DFT results

| Crystal | Symmetry | System | Theory | Result | expt. |
|---|---|---|---|---|---|
| NaZnAs | P63/mmc, hexagonal | - | r2SCAN meta-GGA | calculated minimum direct band gap 0.97 eV | - |
| LiCu2VS4 | P-42m, tetragonal | temperature: 300 | r2SCAN meta-GGA | phonon thermal conductivity κ_ph in the direction where it is highest, from the Boltzmann equation with r2SCAN at room temperature 10.33 W m-1 K-1; average LTC at room temperature excluding isotope scattering, from r2SCAN Boltzmann transport calculations 8.30 W m-1 K-1; fractional four-phonon contribution to the inverse lifetime of heat-carrying phonons at room temperature from Boltzmann transport theory at the r2SCAN level 15 %; phonon mean-free-path at a normalised accumulated thermal conductivity of 0.5 at room temperature (Peierls–Boltzmann equation, r²SCAN) 86.5 nm | - |
| double perovskite Ba2CoWO6 | - | - | r2SCAN+U | total magnetic moment per atom 0.0 μ_B/atom | saturation moment per atom = 0.21 μB (in a saturating field, 1.6 K, pulsed-field magnetization) |
| Li3TaSe4 | P-43m | - | r2SCAN+rVV10 with independent particles and HSE06's gap | ion-clamped dielectric constant within the independent-particle approximation (IPA) 4.15; reciprocal dispersive power 12.8; polarization-dependent absorption edge shift 0.00 eV; α at λ = 589 nm 0.00 per μm | - |
| RhSb | P63/mmc | - | r2SCAN meta-GGA | total magnetic moment per atom 0.0 μ_B/atom | - |
| WOI3 | Immm, orthorhombic | - | r2SCAN meta-GGA | total magnetic moment per atom 0.0 μ_B/atom | - |
| Cs2SrPbF6 | I4/m, tetragonal | - | r2SCAN+rVV10 | density ρ 5.24 g/cm3; atomisation energy per atom 4.42 eV atom⁻¹ | - |
| γ-Ge3N4 | Fd-3m, cubic | - | r2SCAN meta-GGA | ε_inf 6.31; lowest zone-centre optical mode frequency 155 cm-1; ω_max(Γ) with LO–TO splitting 853 cm-1 | - |
| Os4Rh3B4 | Fmmm, orthorhombic | - | DFT (PBE) | density ρ 14.58 g/cm3; E_hull (compound itself excluded from the hull) 273 meV atom⁻¹; atomisation energy per atom 6.88 eV atom⁻¹; electronic DOS g(E_F) 0.66 per eV per atom | - |
| Ca3HgN | Pm-3m, cubic | - | r2SCAN meta-GGA | atomic volume 23 Å3/atom | - |
| Rb2Cd2SnSb | P4mm, tetragonal | - | r2SCAN meta-GGA | ΔH_f -0.3 eV atom⁻¹ | - |
| K2NaSb | Cmcm, orthorhombic | - | HSE06 hybrid DFT | calculated minimum direct band gap 0.83 eV; density ρ 2.34 g/cm3; E_hull (compound itself excluded from the hull) 51 meV atom⁻¹ | - |